Within RPA@r²SCAN, scandium arsenide [P63/mmc, no. 194] is found to have an enthalpy of formation of -1.42 eV atom⁻¹. In experiments on ScAs (Fm-3m), the formation enthalpy is -268 kJ/mol (298 K, thermochemical tables).

Within rMS-RPBEl, Ni2Pt [P-3m1, no. 164] is found to have a near-Fermi-level density of states (DOS, window half-width ≈ 0.2 eV) of 1.141 states/eV per atom, an average Fermi velocity of 3.290 10⁵ m/s, a spin polarisation near the Fermi level of -70.22 % and a highest spin moment of any atom of 0.829 Bohr magnetons.